Calculated properties

formula, symmetry, case, expt., method, remark, E_vac − E_VBM [eV]
Pb3SeTe2, Immm, "(001) surface, 13.4 Å film", -, PBE, -, 4.48
alpha-quartz GeO2, P3221, "(0001) surface, 7.6 Å film", -, HSE06@PBE, -, 9.63
ZrPtSe4, "P2/m, no. 10", "ultrathin sheet, thickness 1 layer", -, LDA, -, 5.34
Mg5ZnO6, "Cmmm, no. 65", "(010) slab, 19.0 Å thick layer", -, PBE+D3(BJ), -, 4.11
GaAlO3, "Pmn2_1, no. 31", "(100) slab, 9.2 Å thick layer", -, HSEsol, "doubtful: the cells may differ in a second way, such as a distortion that only some of them made, so their differences needn't come from the stated change", 8.14
CuBiSCl2, "Cmcm, no. 63", "(100) slab, 8.0 Å thick layer", -, HSEsol, -, 6.36
BeZnO2, "I-42d, no. 122", "(110) slab, 6.0 Å thick layer", -, PBEsol, -, 6.32
1T-PtSe2, -, "ultrathin sheet, 2-layer-thick film", -, LDA, -, 5.06
wurtzite AlN, P63mc, "(10-10) surface, 13.5 Å film", "AlN (P63mc): ionisation energy = 9.5 eV (air-exposed epitaxial film, unchanged after sputter and anneal, synchrotron ARUPS)", LDA, -, 5.95
Pb2STe, "C2/m, no. 12", "(010) slab, 17.6 Å thick layer", -, PBE, -, 4.61
Ga2AlP3, I-4m2, "(100) surface, 7.7 Å film", -, PBE+D3, -, 5.40
cubic diamond (C), -, "(111) slab, 16.5 Å film with H-terminated surfaces", -, LAK, -, 3.53
La3YO6, "P3m1, no. 156", "(11-20) slab, 5.8 Å thick layer", -, r2SCAN+rVV10, -, 3.92
MgHgSeTe, "P3m1, no. 156", "(11-20) slab, 4.4 Å thick layer", -, HSEsol, -, 6.41
BiSbI6, "R3, no. 146", "ultrathin sheet, thickness 1 layer", -, HSE06@PBE, -, 6.59
2H-SnS2, -, "ultrathin sheet, 4-layer-thick film", SnS2 (P-3m1): ionisation energy = 6.54 eV, LDA, -, 6.79
ScAlN2, "R-3m, no. 166", "(10-10) slab, 5.3 Å thick layer", -, RPBE, -, 4.34
Ge5SiP6, "Cm, no. 8", "ultrathin sheet, thickness 1 layer", -, PBE+D3, -, 5.90
Cd2SSe, "Pmn2_1, no. 31", "(100) slab, 8.4 Å thick layer", -, rVV10, -, 5.93
Ba2PCl, "R-3m, no. 166", "(11-20) slab, 9.1 Å thick layer", -, LDA, -, 3.20
Ge5Si, "P3m1, no. 156", "(11-20) slab, 4.0 Å film with H-terminated surfaces", -, PBE, -, 4.97
GeSe, -, ultrathin sheet, -, PBEsol, -, 4.28
TiO2-II, -, "(001) slab, 9.8 Å thick layer", "TiO2 (P42/mnm): ionisation energy = 7.36 eV (single crystal, (001) face, photoelectron spectroscopy)", r2SCAN, -, 7.33
WS2, "P6_3/mmc, no. 194", "ultrathin sheet, 3-layer-thick film", "WS2 (R3m): ionisation energy = 5.74 eV (film, 1 layer)", LDA, -, 5.36
WMoS4, "Pmma, no. 51", "ultrathin sheet, thickness 1 layer", -, PBE+D3(BJ), -, 5.81
scheelite-type CaMoO4, -, "(001) slab, 11.6 Å thick layer", -, HSE06@PBE, -, 8.69
c-Si, -, "(001) slab, 6.8 Å film with H-terminated surfaces", -, r2SCAN, -, 5.47
MgCdZnTe3, "P6_3mc, no. 186", "(10-10) slab, 3.9 Å thick layer", -, revPBE, -, 5.22
K5Cl4Br, "R-3m, no. 166", "(11-20) slab, 9.1 Å thick layer", -, PBE, -, 5.62
Bi3SbTe6, "Pm, no. 6", "ultrathin sheet, thickness 1 layer", -, HSE06, -, 5.59
InScO3, "P3m1, no. 156", "(11-20) slab, 8.4 Å thick layer", -, HSE06, -, 6.80
HfSiC2, "P6_3mc, no. 186", "(11-20) slab, 5.0 Å thick layer", -, PBEsol, -, 3.93